Calculated properties

formula  symmetry  system  theory  remark  ionization energy [eV]  observed
Al2TeSe  R3m, rhombohedral  nanosheet, 1 layer  DFT (LDA)  doubtful  5.3  -
LaSO  Cmce  (110) surface, 5.4 Å film  r²SCAN+D3(BJ)  -  4.2  -
Ga2Al2GeO8  C2/m, monoclinic  (001) facet, 15.2 Å film  DFT (PBEsol)  -  6.8  -
CoSbO4  Imma, orthorhombic  (110) facet, 8.4 Å film  DFT (PBEsol)  -  5.7  -
ZnBi  Pbca, orthorhombic  (001) facet, 8.3 Å film  DFT (PBEsol)  -  4.1  -
GaAlNP  Cm, monoclinic  (010) facet, 8.7 Å film  PBE+D3  -  4.8  -
Cd2SeTe  P3m1, trigonal  (11-20) facet, 4.4 Å film  DFT (PBEsol)  -  5.7  -
CuAlO2  Pna21  (100) surface, 10.4 Å film  DFT (PBEsol)  -  5.3  -
tetragonal SnF2  -  (101) facet, 8.6 Å film  MS2  -  6.0  -
Pt2GeCO2  Pc, monoclinic  (010) facet, 10.8 Å film  DFT (PBEsol)  -  6.2  -
Bi2Te3  -  nanosheet  DFT (PBE)  -  5.5  -
pyrite-type ZnSe2  -  (110) facet, 6.7 Å film  hybrid DFT (HSE06)  -  5.6  -
HfTiO4  -  (001) film, about 7 Å thick (on the ordered crystal's own axes), with Se for the outermost O  hybrid DFT (HSE06)  -  6.5  -
RbLi2H3  P-3m1, trigonal  (11-20) facet, 5.0 Å film  hybrid DFT (HSE06)  doubtful: the cells may differ in a second way, such as a distortion that only some of them made, so their differences needn't come from the stated change  4.6  -
SrSnS3  Pnma  (010) surface, 3.9 Å film  DFT (PBEsol)  -  6.5  -
SnPb2SeTe2  P-3m1  (11-20) surface, 8.9 Å film  WC  -  4.5  -
ScAlN2  R3m, rhombohedral  (11-20) facet, 6.5 Å film  vdW-DF-cx  -  4.1  -
α-ZnP2  P4_32_12, tetragonal  (001) facet, 18.4 Å film  DFT (PBE)  -  4.9  -
SiO2  Pna21  (010) surface, 14.2 Å film  DFT (r2SCAN)  -  8.3  SiO2 (amorphous): ionisation energy 9.4 eV
Li2ClF  P4/mmm, tetragonal  (110) facet, 11.8 Å film  DFT (PBEsol)  -  7.4  -
AlH3  Pnnm, orthorhombic  (100) facet, 8.1 Å film  DFT (r2SCAN)  -  5.8  -
BaLi2GeS4  I-42m  (100) surface, 10.0 Å film  r²SCAN+D3(BJ)  -  6.4  -
MoSeTe  P6_3mc, hexagonal  nanosheet, 3 layers  DFT (LDA)  doubtful  5.7  -
ZrTiO4  P2/c, monoclinic  (001) facet, 10.3 Å film  DFT (LDA)  -  6.3  -
In2GaSe3  -  nanosheet  DFT (PBEsol)  -  5.7  -
CuPt-ordered In2AsSb  -  (11-20) facet, 4.5 Å film  DFT (PBEsol)  -  5.0  -
4H-GaSe  -  nanosheet, 4 layers  r²SCAN+D4  -  5.5  GaSe (P-6m2): ionisation energy 5.4 eV (ultraviolet photoemission in ultrahigh vacuum)
TaNbO5  Cm, monoclinic  (010) facet, 3.8 Å film  DFT (PBEsol)  -  6.8  -
SnPtS2Se2  P2/m, monoclinic  nanosheet, 2 layers  PBE+D3(BJ)  -  5.6  -
Sb2Se2Te  R3m, rhombohedral  nanosheet, 2 layers  PBE+D3(BJ)  doubtful  4.6  -
AuCu3O2  R-3m, rhombohedral  (0001) facet, 11.6 Å film  DFT (PBEsol)  -  5.1  -
B4N3P  R-3m, rhombohedral  nanosheet, 5 layers  HSE06@PBE  doubtful  6.5  -